Relaxed structures from a DFT study of Fe on Mo's site in MoS2 (R3m)

They can include metastable forms and reference structures, such as a clean host or a free molecule. Learned potentials proposed many of the starting structures, and made any amorphous part.

A periodic cell (FeMo31S64, charge -3, atomic moments summing to 4.6 μB), relaxed in r2SCAN+rVV10:
96
Lattice="-12.7017 0 0 -6.3508 -11 0 -6.3508 -3.6667 12.3898" pbc="T T T"
Fe -6.352 -10.994 0.01
Mo -14.292 -8.248 0.006
Mo -11.112 -8.248 0.006
Mo -7.951 -8.208 0.006
Mo -4.751 -8.209 0.007
Mo -12.702 -5.493 0.006
Mo -9.514 -5.489 0.005
Mo -6.351 -5.489 0.004
Mo -3.188 -5.489 0.005
Mo -11.088 -2.777 0.007
Mo -1.614 -2.776 0.008
Mo -7.932 -2.75 0.005
Mo -4.768 -2.749 0.005
Mo -9.487 -0.004 0.007
Mo -6.35 -0.011 0.005
Mo -3.214 -0.003 0.007
S -15.885 -9.167 1.552
S -12.702 -9.166 1.557
S -9.519 -9.167 1.552
S -6.352 -9.142 1.551
S -14.293 -6.411 1.557
S -11.111 -6.411 1.557
S -7.936 -6.398 1.567
S -4.765 -6.398 1.567
S -12.702 -3.655 1.552
S -9.512 -3.668 1.567
S -6.35 -3.663 1.561
S -3.189 -3.668 1.567
S -11.096 -0.924 1.552
S -7.927 -0.922 1.567
S -4.775 -0.922 1.568
S -1.605 -0.923 1.552
S -19.052 -10.997 4.628
S -15.877 -10.998 4.634
S -12.702 -10.998 4.636
S -9.526 -10.998 4.634
S -17.466 -8.246 4.633
S -14.29 -8.247 4.636
S -11.113 -8.247 4.636
S -7.938 -8.246 4.634
S -15.878 -5.496 4.637
S -12.702 -5.496 4.636
S -9.525 -5.496 4.637
S -6.351 -5.496 4.638
S -14.291 -2.746 4.634
S -11.113 -2.746 4.634
S -7.938 -2.747 4.638
S -4.763 -2.747 4.638
Mo -19.052 -12.829 6.188
Mo -15.877 -12.83 6.191
Mo -12.701 -12.83 6.195
Mo -9.526 -12.83 6.191
Mo -17.466 -10.081 6.188
Mo -14.288 -10.081 6.192
Mo -11.115 -10.081 6.192
Mo -7.937 -10.081 6.188
Mo -15.878 -7.329 6.192
Mo -12.702 -7.33 6.191
Mo -9.526 -7.329 6.192
Mo -6.351 -7.331 6.191
Mo -14.291 -4.58 6.192
Mo -11.113 -4.581 6.192
Mo -7.938 -4.58 6.195
Mo -4.763 -4.58 6.195
S -19.053 -10.997 7.745
S -15.878 -10.997 7.747
S -9.526 -10.997 7.747
S -17.465 -8.248 7.748
S -14.289 -8.247 7.748
S -11.114 -8.247 7.748
S -7.938 -8.248 7.747
S -12.702 -5.497 7.748
S -14.289 -2.746 7.747
S -11.115 -2.746 7.747
S -12.702 -10.998 7.751
S -15.878 -5.497 7.751
S -9.525 -5.496 7.751
S -6.351 -5.497 7.753
S -7.939 -2.747 7.753
S -4.763 -2.747 7.753
S -19.053 -12.833 10.845
S -20.643 -10.078 10.845
S -17.462 -10.078 10.845
S -14.287 -10.066 10.834
S -11.116 -10.067 10.834
S -15.865 -7.333 10.834
S -12.701 -7.329 10.839
S -9.538 -7.333 10.834
S -14.28 -4.587 10.834
S -11.123 -4.587 10.834
S -22.236 -12.834 10.852
S -15.87 -12.834 10.852
S -12.702 -12.81 10.854
S -19.053 -7.32 10.852
S -17.45 -4.589 10.857
S -7.952 -4.587 10.857

A periodic cell (FeMo31S64, charge -1, atomic moments summing to 3 μB), relaxed in r2SCAN+rVV10:
96
Lattice="-12.7017 0 0 -6.3508 -11 0 -6.3508 -3.6667 12.3898" pbc="T T T"
Mo -15.845 -10.99 0.002
Mo -9.559 -10.992 0.002
Mo -11.116 -8.251 0.001
Mo -17.438 -8.23 0.002
Mo -14.287 -8.249 0.001
Mo -7.964 -8.232 0.003
Mo -12.703 -5.503 0.001
Mo -9.514 -5.495 0.001
Mo -6.352 -5.506 0.001
Mo -3.188 -5.495 0.001
Mo -14.298 -2.785 0.002
Mo -11.109 -2.784 0.002
Mo -7.941 -2.751 0
Mo -4.764 -2.752 0
Fe -12.7 -0.001 0.001
Mo -6.351 -0.014 0
S -6.35 -9.243 1.484
S -11.178 -0.881 1.483
S -1.522 -0.881 1.482
S -15.871 -9.166 1.557
S -12.701 -9.172 1.552
S -9.531 -9.167 1.557
S -14.293 -6.416 1.552
S -11.111 -6.416 1.552
S -7.934 -6.418 1.565
S -4.768 -6.417 1.565
S -12.702 -3.672 1.557
S -9.522 -3.665 1.564
S -6.352 -3.671 1.551
S -3.181 -3.666 1.564
S -7.938 -0.925 1.564
S -4.765 -0.925 1.564
S -19.052 -11.001 4.641
S -15.878 -11.002 4.639
S -12.701 -11.002 4.641
S -9.525 -11.002 4.639
S -17.466 -8.252 4.639
S -14.289 -8.251 4.639
S -11.113 -8.251 4.639
S -7.937 -8.252 4.639
S -15.877 -5.501 4.641
S -12.701 -5.501 4.639
S -9.525 -5.501 4.642
S -6.35 -5.501 4.642
S -7.938 -2.752 4.642
S -4.763 -2.752 4.642
S -14.289 -2.75 4.639
S -11.113 -2.75 4.639
Mo -17.466 -10.085 6.194
Mo -14.29 -10.084 6.193
Mo -11.114 -10.084 6.194
Mo -7.939 -10.085 6.194
Mo -15.878 -7.335 6.194
Mo -12.702 -7.335 6.193
Mo -9.526 -7.335 6.194
Mo -6.351 -7.335 6.194
Mo -14.289 -4.584 6.194
Mo -11.114 -4.584 6.194
Mo -7.939 -4.584 6.195
Mo -4.764 -4.584 6.195
Mo -12.702 -1.834 6.194
Mo -9.527 -1.834 6.194
Mo -6.352 -1.835 6.195
Mo -3.175 -1.834 6.194
S -19.053 -11.001 7.749
S -15.878 -11.001 7.749
S -9.526 -11.001 7.748
S -17.465 -8.252 7.749
S -14.289 -8.251 7.748
S -11.114 -8.251 7.749
S -7.939 -8.252 7.749
S -12.702 -5.501 7.749
S -6.351 -5.502 7.75
S -14.289 -2.751 7.749
S -11.114 -2.751 7.749
S -7.94 -2.751 7.75
S -4.763 -2.751 7.75
S -12.702 -11.002 7.75
S -15.878 -5.501 7.751
S -9.525 -5.501 7.751
S -22.222 -12.832 10.837
S -19.052 -12.838 10.84
S -15.881 -12.834 10.837
S -20.643 -10.082 10.841
S -17.461 -10.082 10.842
S -14.285 -10.086 10.828
S -11.118 -10.085 10.828
S -19.053 -7.339 10.837
S -15.874 -7.331 10.828
S -12.702 -7.338 10.84
S -9.53 -7.332 10.828
S -14.29 -4.59 10.829
S -11.114 -4.591 10.829
S -12.7 -12.911 10.914
S -17.531 -4.546 10.915
S -7.869 -4.545 10.916

A periodic cell (FeMo31S64, charge +1, atomic moments summing to 1.1 μB), relaxed in r2SCAN+rVV10:
96
Lattice="-12.7017 0 0 -6.3508 -11 0 -6.3508 -3.6667 12.3898" pbc="T T T"
Fe -6.351 -10.883 -0.001
Mo -6.35 -5.491 -0.001
Mo -14.268 -2.794 -0.001
Mo -7.949 -2.748 -0.001
Mo -4.753 -2.749 -0.001
S -6.351 -9.185 1.509
S -11.228 -0.872 1.471
S -1.475 -0.872 1.471
S -15.889 -9.175 1.554
S -12.701 -9.175 1.554
S -9.513 -9.176 1.555
S -14.293 -6.433 1.555
S -11.11 -6.433 1.555
S -7.938 -6.406 1.556
S -4.764 -6.406 1.555
S -12.702 -3.699 1.564
S -9.534 -3.664 1.56
S -6.351 -3.658 1.552
S -3.168 -3.664 1.56
S -7.955 -0.918 1.553
S -4.747 -0.919 1.553
S -19.053 -10.999 4.646
S -15.879 -11.001 4.64
S -12.702 -11 4.642
S -9.524 -11.001 4.641
S -17.466 -8.249 4.642
S -14.29 -8.25 4.643
S -11.113 -8.25 4.644
S -7.937 -8.249 4.642
S -15.877 -5.499 4.643
S -12.702 -5.499 4.644
S -9.526 -5.499 4.643
S -6.351 -5.5 4.641
S -14.289 -2.747 4.641
S -11.114 -2.747 4.641
S -7.939 -2.749 4.641
S -4.763 -2.749 4.641
Mo -19.052 -12.832 6.197
Mo -17.465 -10.083 6.197
Mo -14.29 -10.084 6.196
Mo -11.113 -10.085 6.196
Mo -7.938 -10.083 6.197
Mo -15.878 -7.332 6.197
Mo -12.702 -7.333 6.197
Mo -9.525 -7.332 6.197
Mo -6.351 -7.332 6.196
Mo -14.29 -4.582 6.196
Mo -11.113 -4.582 6.196
Mo -7.938 -4.582 6.195
Mo -4.764 -4.582 6.195
Mo -9.526 -1.833 6.196
Mo -6.351 -1.833 6.196
Mo -3.175 -1.833 6.196
S -14.29 -8.25 7.75
S -6.351 -5.5 7.749
S -7.939 -2.75 7.749
S -4.763 -2.75 7.75
S -19.053 -10.999 7.752
S -15.877 -11 7.75
S -12.702 -11.002 7.752
S -9.526 -11 7.75
S -11.113 -8.25 7.75
S -17.465 -8.25 7.75
S -7.938 -8.25 7.751
S -15.88 -5.497 7.753
S -12.702 -5.498 7.75
S -9.524 -5.497 7.753
S -14.29 -2.749 7.751
S -11.114 -2.749 7.751
S -22.24 -12.842 10.832
S -19.052 -12.842 10.833
S -15.864 -12.843 10.831
S -20.644 -10.099 10.832
S -17.461 -10.099 10.832
S -14.288 -10.072 10.832
S -11.114 -10.072 10.832
S -19.053 -7.365 10.823
S -15.885 -7.331 10.828
S -12.702 -7.324 10.836
S -9.518 -7.331 10.828
S -14.306 -4.585 10.835
S -11.098 -4.586 10.835
S -12.702 -12.852 10.877
S -17.579 -4.539 10.918
S -7.826 -4.539 10.918
Mo -20.645 -11.929 12.388
Mo -17.458 -11.929 12.388
Mo -14.283 -11.898 12.387
Mo -11.121 -11.899 12.387
Mo -22.223 -9.167 12.388
Mo -19.052 -9.188 12.388
Mo -15.882 -9.167 12.388
Mo -17.487 -6.461 12.388
Mo -15.894 -3.674 12.388
Mo -12.702 -3.67 12.388
Mo -9.511 -3.674 12.388

A periodic cell (FeMo15S32, charge +2), relaxed in HSE06:
48
Lattice="6.3508 -3.6667 -6.1949 0 7.3333 -6.1949 6.3508 3.6667 6.1949" pbc="T T T"
S 4.763 0.914 -7.743
S 6.35 3.665 -7.742
Mo 6.352 1.831 -6.208
Mo 4.762 4.584 -6.21
Mo 7.94 4.584 -6.211
S 6.352 -1.921 -4.742
S 4.763 0.912 -4.675
S 7.941 0.912 -4.675
S 3.169 3.672 -4.678
S 6.351 3.667 -4.673
S 9.533 3.672 -4.679
S 4.764 6.416 -4.671
S 7.939 6.415 -4.671
S 1.516 6.465 -4.74
S 11.187 6.464 -4.74
S 4.763 -0.919 -1.558
S 7.938 -0.92 -1.559
S 3.169 1.83 -1.557
S 6.351 1.836 -1.559
S 9.534 1.83 -1.557
S 4.765 4.58 -1.554
S 7.937 4.58 -1.554
S 6.351 7.339 -1.558
S 1.588 4.581 -1.548
S 3.18 7.337 -1.548
S 9.521 7.337 -1.548
Mo 3.179 -0.009 -0.018
Mo 6.352 0.008 -0.018
Mo 9.523 -0.01 -0.019
Mo 1.584 2.745 -0.015
Mo 4.761 2.742 -0.018
Mo 7.943 2.742 -0.018
Mo 11.12 2.745 -0.015
Mo 3.184 5.495 -0.016
Mo 6.352 5.503 -0.019
Mo 9.519 5.496 -0.015
Mo 4.767 8.263 -0.018
Mo 7.936 8.264 -0.017
S 3.173 1.83 1.526
S 6.352 1.834 1.523
S 9.531 1.829 1.526
S 4.768 4.58 1.52
S 7.935 4.58 1.52
S 6.351 7.337 1.524
S 4.835 2.797 4.706
S 7.865 2.798 4.707
S 6.351 5.416 4.711
Fe 6.353 3.666 6.179

A periodic cell (FeMo15S32, charge +1, net moment 1 μB), relaxed in HSE06:
48
Lattice="6.3508 -3.6667 -6.1949 0 7.3333 -6.1949 6.3508 3.6667 6.1949" pbc="T T T"
S 4.762 0.935 -7.751
S 7.939 0.935 -7.751
S 4.76 6.409 -7.751
S 7.941 6.409 -7.752
S 6.351 -1.832 -7.705
S 6.351 3.672 -7.741
Fe 6.351 -3.574 -6.212
Mo 4.76 -0.883 -6.211
Mo 7.944 -0.883 -6.212
Mo 6.352 1.838 -6.21
Mo 4.757 4.583 -6.21
Mo 7.946 4.583 -6.211
Mo 3.185 7.316 -6.211
Mo 9.518 7.316 -6.212
S 1.506 6.446 -4.75
S 6.352 -1.831 -4.719
S 4.762 0.933 -4.67
S 7.941 0.933 -4.67
S 3.171 3.665 -4.668
S 6.351 3.672 -4.677
S 9.531 3.665 -4.669
S 4.761 6.409 -4.67
S 7.942 6.409 -4.671
S 11.196 6.446 -4.75
S 3.166 1.83 -1.551
S 6.351 1.826 -1.557
S 9.536 1.83 -1.551
S 4.761 4.568 -1.553
S 7.941 4.568 -1.553
S 3.177 7.331 -1.559
S 6.351 7.3 -1.563
S 9.524 7.331 -1.559
S 4.844 10.113 -1.477
S 7.858 10.113 -1.477
Mo 6.352 -0.002 -0.017
Mo 4.765 2.736 -0.017
Mo 7.939 2.737 -0.017
Mo 3.179 5.499 -0.016
Mo 6.352 5.477 -0.017
Mo 9.524 5.499 -0.016
Mo 4.779 8.202 -0.018
Mo 7.925 8.202 -0.018
S 3.168 1.831 1.52
S 6.352 1.826 1.523
S 9.535 1.83 1.52
S 4.762 4.567 1.52
S 7.941 4.567 1.52
S 6.351 7.299 1.528

A periodic cell (FeMo15S32, net moment 2 μB), relaxed in HSE06:
48
Lattice="6.3508 -3.6667 -6.1949 0 7.3333 -6.1949 6.3508 3.6667 6.1949" pbc="T T T"
S 6.374 -1.856 -7.67
S 4.774 0.933 -7.737
S 7.946 0.934 -7.744
S 3.168 3.679 -7.739
S 6.347 3.673 -7.726
S 7.934 6.404 -7.743
S 11.15 6.42 -7.674
Mo 4.785 -0.884 -6.197
Mo 3.185 1.841 -6.198
Mo 6.359 1.838 -6.197
Mo 4.754 4.593 -6.198
Mo 7.942 4.583 -6.197
Mo 6.36 7.328 -6.198
Mo 9.506 7.3 -6.198
S 1.476 6.486 -4.752
S 6.374 -1.855 -4.725
S 4.774 0.932 -4.657
S 7.947 0.931 -4.651
S 3.168 3.679 -4.657
S 6.348 3.673 -4.666
S 9.524 3.66 -4.652
S 4.758 6.421 -4.659
S 7.935 6.403 -4.652
S 11.149 6.419 -4.72
S 4.757 -0.911 -1.542
S 3.201 1.846 -1.543
S 6.372 1.831 -1.539
S 9.555 1.821 -1.533
S 4.773 4.581 -1.534
S 7.956 4.575 -1.536
S 3.17 7.326 -1.549
S 6.355 7.311 -1.545
S 1.478 -0.847 -1.446
Mo 3.2 0.029 -0.001
Fe 12.615 0.05 -0.003
Mo 4.785 2.748 -0.003
Mo 7.96 2.741 -0.003
Mo 1.643 2.787 -0.004
Mo 3.176 5.505 -0.003
Mo 6.365 5.489 -0.003
Mo 4.769 8.19 -0.004
Mo 7.921 8.22 -0.002
S 3.202 1.847 1.54
S 6.374 1.83 1.533
S 9.553 1.821 1.53
S 4.774 4.58 1.529
S 7.957 4.574 1.531
S 6.355 7.309 1.541

A periodic cell (FeMo15S32, charge -1, net moment 3 μB), relaxed in HSE06:
48
Lattice="6.3508 -3.6667 -6.1949 0 7.3333 -6.1949 6.3508 3.6667 6.1949" pbc="T T T"
S 6.354 -1.892 -7.656
S 4.77 0.924 -7.745
S 7.938 0.924 -7.744
S 3.186 3.67 -7.743
S 6.354 3.666 -7.728
S 9.522 3.67 -7.743
S 4.771 6.413 -7.741
S 7.936 6.413 -7.741
S 1.53 6.456 -7.651
S 11.178 6.456 -7.651
Mo 3.191 1.841 -6.199
Mo 6.355 1.828 -6.198
Mo 9.519 1.841 -6.198
Mo 4.765 4.584 -6.198
Mo 7.944 4.584 -6.198
Mo 6.355 7.323 -6.199
S 6.354 -1.891 -4.736
S 4.771 0.923 -4.652
S 7.938 0.923 -4.652
S 3.187 3.67 -4.653
S 6.354 3.666 -4.667
S 9.522 3.67 -4.653
S 4.772 6.412 -4.655
S 7.937 6.412 -4.655
S 1.532 6.454 -4.74
S 11.175 6.453 -4.739
S 3.188 1.842 -1.539
S 6.354 1.834 -1.535
S 9.52 1.841 -1.539
S 4.763 4.59 -1.534
S 7.945 4.59 -1.535
S 6.354 7.329 -1.539
Fe 0.003 0.008 -0.003
Mo 3.222 0.017 -0.002
Mo 9.488 0.017 -0.003
Mo 1.624 2.778 -0.002
Mo 4.771 2.754 -0.003
Mo 7.938 2.754 -0.003
Mo 11.085 2.778 -0.002
Mo 6.355 5.499 -0.003
Mo 4.761 8.209 -0.002
Mo 7.949 8.209 -0.002
S 3.19 1.841 1.537
S 6.355 1.833 1.529
S 9.519 1.841 1.536
S 4.762 4.589 1.53
S 7.947 4.589 1.529
S 6.354 7.327 1.536

A periodic cell (FeMo15S32, charge -2, net moment 4 μB), relaxed in HSE06 with forces of up to 0.29 eV/Å left:
48
Lattice="6.3508 -3.6667 -6.1949 0 7.3333 -6.1949 6.3508 3.6667 6.1949" pbc="T T T"
S 6.356 -1.806 -7.71
S 4.77 0.94 -7.743
S 7.938 0.941 -7.743
S 3.191 3.67 -7.748
S 6.353 3.678 -7.734
S 9.514 3.669 -7.747
S 1.547 6.431 -7.675
S 4.768 6.417 -7.74
S 7.94 6.416 -7.739
S 11.154 6.425 -7.68
Mo 4.752 -0.877 -6.197
Mo 3.193 1.847 -6.199
Mo 6.354 1.845 -6.2
Mo 9.516 1.847 -6.199
Mo 4.766 4.588 -6.2
Mo 7.942 4.588 -6.2
Mo 6.355 7.321 -6.199
S 6.357 -1.807 -4.684
S 4.771 0.941 -4.655
S 7.938 0.942 -4.654
S 6.354 3.677 -4.665
S 1.55 6.426 -4.714
S 4.77 6.414 -4.656
S 7.937 6.413 -4.656
S 11.151 6.419 -4.708
S 3.193 3.669 -4.65
S 9.514 3.668 -4.65
S 3.171 1.841 -1.532
S 6.355 1.832 -1.532
S 9.54 1.839 -1.532
S 4.76 4.585 -1.533
S 7.949 4.585 -1.533
S 6.353 7.321 -1.534
Mo 3.211 0.013 -0.001
Mo 9.499 0.01 0
Mo 7.946 2.75 -0.002
Mo 1.609 2.791 -0.002
Mo 4.766 2.751 -0.002
Mo 6.355 5.492 -0.001
Mo 4.748 8.199 -0.003
Mo 7.959 8.199 -0.003
Fe 6.359 10.878 0
S 3.173 1.842 1.53
S 6.356 1.831 1.527
S 9.539 1.84 1.53
S 4.76 4.586 1.53
S 7.95 4.585 1.53
S 6.354 7.321 1.53

A periodic cell (FeMo15S32, charge -3, net moment 5 μB), relaxed in HSE06:
48
Lattice="6.3508 -3.6667 -6.1949 0 7.3333 -6.1949 6.3508 3.6667 6.1949" pbc="T T T"
S 6.354 -1.791 -7.725
S 4.771 0.936 -7.745
S 7.937 0.936 -7.745
S 3.198 3.663 -7.745
S 6.354 3.67 -7.739
S 9.51 3.663 -7.745
S 1.616 6.403 -7.714
S 4.779 6.412 -7.738
S 7.93 6.411 -7.738
S 11.093 6.403 -7.714
Fe 6.352 -3.657 -6.193
Mo 4.744 -0.871 -6.198
Mo 3.198 1.844 -6.201
Mo 6.355 1.841 -6.202
Mo 9.511 1.844 -6.2
Mo 1.625 4.54 -6.197
Mo 11.085 4.54 -6.197
Mo 4.775 4.579 -6.201
Mo 7.935 4.579 -6.2
Mo 6.355 7.318 -6.197
S 6.354 -1.789 -4.67
S 4.772 0.938 -4.654
S 7.937 0.939 -4.654
S 3.201 3.659 -4.653
S 6.355 3.668 -4.663
S 9.508 3.66 -4.653
S 1.621 6.397 -4.673
S 4.781 6.407 -4.656
S 7.928 6.408 -4.656
S 11.087 6.397 -4.672
S 3.174 1.833 -1.527
S 6.353 1.831 -1.53
S 9.533 1.833 -1.528
S 4.761 4.589 -1.532
S 7.946 4.59 -1.532
S 6.354 7.344 -1.527
Mo 3.229 0.001 0
Mo 9.481 0.001 0
Mo 1.615 2.796 -0.002
Mo 4.766 2.752 -0.001
Mo 7.943 2.752 -0.001
Mo 6.354 5.503 -0.002
S 3.175 1.834 1.525
S 6.354 1.831 1.528
S 9.534 1.834 1.524
S 4.76 4.59 1.529
S 7.949 4.59 1.529
S 6.355 7.344 1.522

A periodic cell (FeMo15S32, charge -4, net moment 2 μB), relaxed in HSE06 with forces of up to 0.15 eV/Å left:
48
Lattice="6.3508 -3.6667 -6.1949 0 7.3333 -6.1949 6.3508 3.6667 6.1949" pbc="T T T"
S 4.766 0.945 -7.762
S 7.92 0.929 -7.75
S 3.206 3.655 -7.758
S 6.314 -1.812 -7.693
S 9.488 3.649 -7.748
S 6.351 3.661 -7.742
S 1.599 6.402 -7.689
S 4.791 6.395 -7.743
S 7.932 6.399 -7.738
S 11.135 6.42 -7.667
Mo 7.93 -0.857 -6.197
Mo 3.206 1.848 -6.203
Mo 6.345 1.838 -6.203
Mo 9.484 1.836 -6.198
Mo 1.655 4.522 -6.199
Mo 11.038 4.537 -6.196
Mo 4.774 4.561 -6.202
Mo 7.925 4.571 -6.198
Mo 3.26 7.312 -6.197
Mo 6.356 7.303 -6.196
Mo 9.473 7.327 -6.192
S 6.314 -1.814 -4.706
S 6.35 3.659 -4.661
S 1.596 6.4 -4.709
S 4.79 6.39 -4.651
S 7.93 6.396 -4.651
S 11.129 6.414 -4.715
S 4.767 0.948 -4.641
S 7.918 0.931 -4.648
S 9.486 3.646 -4.646
S 3.208 3.653 -4.645
S 3.164 1.83 -1.518
S 6.347 1.821 -1.523
S 9.518 1.822 -1.522
S 4.747 4.585 -1.525
S 7.939 4.593 -1.525
S 6.338 7.356 -1.512
Fe 0.384 0.211 -0.006
Mo 4.758 2.745 0
Mo 7.931 2.75 0
Mo 11.049 2.836 -0.003
Mo 6.338 5.506 -0.001
S 3.165 1.829 1.517
S 6.346 1.821 1.525
S 9.52 1.825 1.523
S 4.745 4.585 1.524
S 7.943 4.595 1.521
S 6.34 7.356 1.508

A periodic cell (FeMo15S32, charge -4, net moment 4 μB), relaxed in HSE06 with forces of up to 0.18 eV/Å left:
48
Lattice="6.3508 -3.6667 -6.1949 0 7.3333 -6.1949 6.3508 3.6667 6.1949" pbc="T T T"
S 3.213 3.652 -7.751
S 6.354 -1.752 -7.735
S 4.77 0.938 -7.746
S 7.934 0.943 -7.75
S 6.355 3.668 -7.745
S 9.492 3.657 -7.749
S 1.648 6.376 -7.719
S 4.783 6.41 -7.737
S 7.924 6.409 -7.742
S 11.075 6.388 -7.709
Fe 6.375 -3.616 -6.192
Mo 4.749 -0.86 -6.198
Mo 7.959 -0.845 -6.196
Mo 3.207 1.847 -6.202
Mo 6.355 1.844 -6.204
Mo 9.491 1.853 -6.201
Mo 1.659 4.533 -6.199
Mo 11.051 4.528 -6.198
Mo 4.782 4.571 -6.202
Mo 7.927 4.58 -6.201
Mo 3.238 7.326 -6.194
Mo 6.357 7.309 -6.197
Mo 9.466 7.321 -6.194
S 6.354 -1.746 -4.656
S 4.771 0.941 -4.656
S 3.216 3.648 -4.651
S 6.355 3.666 -4.662
S 1.652 6.369 -4.669
S 4.787 6.404 -4.656
S 11.072 6.382 -4.678
S 7.933 0.948 -4.65
S 9.491 3.654 -4.649
S 7.922 6.404 -4.65
S 3.167 1.831 -1.52
S 6.353 1.828 -1.525
S 9.536 1.827 -1.523
S 4.756 4.591 -1.525
S 7.945 4.587 -1.528
S 6.353 7.354 -1.517
Mo 4.762 2.749 0
Mo 7.946 2.748 0
Mo 6.354 5.504 -0.001
S 3.167 1.831 1.52
S 6.354 1.828 1.526
S 9.539 1.829 1.52
S 4.754 4.592 1.523
S 7.949 4.588 1.526
S 6.354 7.356 1.509

A periodic cell (FeMo15S32, charge -4, net moment 4 μB), relaxed in HSE06 with forces of up to 0.15 eV/Å left:
48
Lattice="6.3508 -3.6667 -6.1949 0 7.3333 -6.1949 6.3508 3.6667 6.1949" pbc="T T T"
S 6.353 -1.788 -7.717
S 4.772 0.932 -7.743
S 7.936 0.933 -7.743
S 3.199 3.662 -7.748
S 6.354 3.67 -7.741
S 9.507 3.663 -7.747
S 1.619 6.397 -7.716
S 4.775 6.414 -7.736
S 7.933 6.415 -7.737
S 11.092 6.4 -7.712
Mo 3.202 1.842 -6.198
Mo 6.353 1.849 -6.203
Mo 9.511 1.842 -6.198
Mo 1.619 4.536 -6.199
Mo 4.782 4.582 -6.201
Mo 7.927 4.585 -6.201
Mo 6.356 7.318 -6.198
S 6.354 -1.786 -4.676
S 4.775 0.936 -4.654
S 7.934 0.937 -4.656
S 6.354 3.668 -4.662
S 9.505 3.662 -4.65
S 1.619 6.395 -4.676
S 4.779 6.411 -4.657
S 7.93 6.412 -4.656
S 11.089 6.395 -4.677
S 3.201 3.662 -4.65
S 3.17 1.823 -1.546
S 6.353 1.842 -1.513
S 9.537 1.822 -1.548
S 4.762 4.591 -1.532
S 7.945 4.591 -1.531
S 6.353 7.349 -1.533
Fe 0.018 0.001 -0.002
Mo 3.224 0.006 0
Mo 9.483 0.008 0.001
Mo 4.723 2.749 0
Mo 7.984 2.745 -0.001
Mo 1.636 2.785 -0.002
Mo 11.071 2.786 -0.002
Mo 6.352 5.521 -0.004
Mo 4.74 8.202 -0.003
S 3.169 1.825 1.546
S 6.354 1.843 1.513
S 9.539 1.825 1.546
S 4.763 4.593 1.529
S 7.944 4.593 1.527
S 6.355 7.348 1.527

A periodic cell (FeMo15S32), relaxed in HSE06:
48
Lattice="6.3508 -3.6667 -6.1949 0 7.3333 -6.1949 6.3508 3.6667 6.1949" pbc="T T T"
S 6.352 -1.797 -7.707
S 4.764 0.943 -7.733
S 7.94 0.943 -7.733
S 6.352 3.689 -7.723
S 4.734 6.415 -7.733
S 7.969 6.415 -7.733
Fe 6.353 -3.423 -6.197
Mo 4.782 -0.89 -6.2
Mo 7.924 -0.89 -6.2
Mo 3.176 1.84 -6.197
Mo 6.353 1.853 -6.197
Mo 4.742 4.59 -6.196
Mo 7.964 4.59 -6.196
Mo 3.149 7.322 -6.196
Mo 6.353 7.319 -6.198
Mo 9.556 7.322 -6.197
S 1.413 6.462 -4.778
S 11.292 6.463 -4.778
S 6.353 -1.795 -4.691
S 4.764 0.939 -4.662
S 7.941 0.939 -4.662
S 6.353 3.689 -4.667
S 4.735 6.415 -4.66
S 7.97 6.415 -4.661
S 3.165 3.666 -4.648
S 9.541 3.667 -4.648
S 3.187 7.334 -1.552
S 6.352 7.263 -1.552
S 9.517 7.333 -1.552
S 3.154 1.815 -1.54
S 6.352 1.818 -1.533
S 9.55 1.814 -1.54
S 4.753 4.556 -1.535
S 7.951 4.556 -1.536
S 4.939 10.13 -1.42
S 7.765 10.129 -1.42
Mo 4.749 2.726 -0.003
Mo 7.956 2.726 -0.003
Mo 3.178 5.507 -0.002
Mo 6.353 5.454 -0.001
Mo 4.807 8.162 -0.003
Mo 7.899 8.161 -0.003
S 3.156 1.817 1.536
S 6.352 1.817 1.526
S 9.549 1.816 1.536
S 4.752 4.553 1.532
S 7.953 4.553 1.533
S 6.353 7.263 1.549

A periodic cell (FeMo15S32, charge +2), relaxed in DD-RSH-CAM with forces of up to 0.17 eV/Å left:
48
Lattice="6.3508 -3.6667 -6.1949 0 7.3333 -6.1949 6.3508 3.6667 6.1949" pbc="T T T"
S 6.351 -1.904 -7.681
S 4.763 0.921 -7.743
S 6.349 3.666 -7.744
Mo 4.769 -0.912 -6.208
Mo 6.352 1.834 -6.208
Mo 4.762 4.582 -6.211
Mo 7.937 4.582 -6.211
Mo 3.188 7.317 -6.214
Mo 9.511 7.316 -6.213
S 6.352 -1.909 -4.739
S 4.762 0.918 -4.674
S 7.941 0.918 -4.675
S 3.171 3.67 -4.678
S 6.35 3.668 -4.672
S 9.53 3.67 -4.681
S 4.768 6.414 -4.671
S 7.933 6.412 -4.67
S 1.528 6.46 -4.734
S 11.177 6.461 -4.739
S 4.768 -0.921 -1.559
S 7.932 -0.922 -1.561
S 3.167 1.828 -1.556
S 6.351 1.836 -1.559
S 9.538 1.829 -1.554
S 4.765 4.579 -1.554
S 7.937 4.578 -1.553
S 6.353 7.34 -1.558
S 1.523 -0.872 -1.493
S 11.174 -0.874 -1.493
S 1.589 4.585 -1.548
S 3.178 7.334 -1.547
S 9.524 7.334 -1.548
Mo 6.352 0.012 -0.018
Mo 4.759 2.74 -0.017
Mo 7.945 2.739 -0.017
Mo 1.586 2.752 -0.015
Mo 3.185 5.494 -0.017
Mo 6.351 5.503 -0.019
Mo 9.518 5.495 -0.015
Mo 4.765 8.261 -0.02
Mo 7.941 8.262 -0.017
S 3.17 1.829 1.524
S 6.351 1.834 1.524
S 9.535 1.827 1.525
S 4.768 4.579 1.52
S 7.934 4.579 1.52
S 6.351 7.339 1.523
Fe 6.355 3.664 6.179
